Rh2 Sn1 (Pnma) / PBEsol / average volume per atom: 15.5 Å^3/atom [expt.: volume 15.94 Å³/atom (diffraction)]
B1 F5 Zn1 (C2/c) / a hybrid's calculation of manganese's light (HSE06 ΔSCF on r2SCAN+U's structure, scaled to measurement) / Mn²⁺ emission energy: 2.136 eV
ilmenite-type nickel titanate / r2SCAN / calculated direct band gap: 2.43 eV
Au1 Ni2 Y2 (Cmmm) / r2SCAN / calculated density: 8.59 g/cm3 / energy above the convex hull of competing phases: 18 meV per atom / crystal binding energy relative to isolated atoms: 4.77 eV atom⁻¹ / total density of states (TDOS) at EF: 0.73 per eV per atom